DFT results

formula & space group & system & method & average volume per atom [A^3/atom] & measured \\
\hline
VReTe4 & P-6m2 & at 0.5 GPa & rVV10 & 26.3 & - \\
LaRhAs & I4_1md & -1.5% uniaxial strain along [110] & r²SCAN & 21.9 & unstrained LaRhAs (I41md): volume = 21.84 Å³/atom (diffraction) \\